DFT results

When zinc-blende GaBi in F-43m is calculated with revPBE+D3(BJ) (remark: without LO-TO splitting), the highest optical phonon frequency at Γ is 187 cm-1.
We ran SevenNet-0 (machine-learned potential) on AuPd₆Cd in #123 (remark: without LO-TO splitting) and found that its highest optical phonon frequency at Γ is 159 cm-1.
When TiTaHfN₃ in #44 is calculated with SevenNet-0 (machine-learned potential) (remark: without LO-TO splitting), the highest optical phonon frequency at Γ is 470 cm-1.
When CrVNd₂O₆ in #123 is calculated with SevenNet-l3i5 (machine-learned potential) (remark: without LO-TO splitting), the highest optical phonon frequency at Γ is 651 cm-1.
When InS in Fm-3m (on the lattice of InSe) is calculated with DFT-LDA (remark: without LO-TO splitting), the highest optical phonon frequency at Γ is 78 cm-1. Measurements on unstrained InS (Pnnm) find a highest zone-centre phonon of 317.6 cm⁻¹ (single crystal, 300 K, Raman scattering).
When hexagonal La2O3 in P-3m1 is calculated with DFT (PBE) (remark: without LO-TO splitting), the highest optical phonon frequency at Γ is 433 cm-1. Experimentally, La2O3 (P-3m1) has a highest zone-centre phonon of 408 cm⁻¹ (single crystal, Raman spectroscopy).
We ran PBE+D3(BJ) on ordered In₀.₂₅Ga₀.₇₅S in #156 (remark: without LO-TO splitting) and found that its highest optical phonon frequency at Γ is 345 cm-1.
When NbAl5 in P6322 is calculated with DFT (PBE) (remark: without LO-TO splitting), the highest optical phonon frequency at Γ is 358 cm-1.
We ran MACE-MPA-0 (machine-learned potential) on SbTaN₂O in #69 (remark: without LO-TO splitting) and found that its highest optical phonon frequency at Γ is 858 cm-1.
When CTi3O8 in P3m1 is calculated with DFT (PBE) (remark: without LO-TO splitting), the highest optical phonon frequency at Γ is 1113 cm-1.
We ran MACE-MPA-0 (machine-learned potential) on Zr₂Sr₃S₄Te₃ in #107 (remark: without LO-TO splitting) and found that its highest optical phonon frequency at Γ is 396 cm-1.
When Mg₃Sb₂P₄ in #215 (+2.4% (001) biaxial strain) is calculated with MACE-MPA-0 (machine-learned potential) (remark: without LO-TO splitting), the highest optical phonon frequency at Γ is 264 cm-1.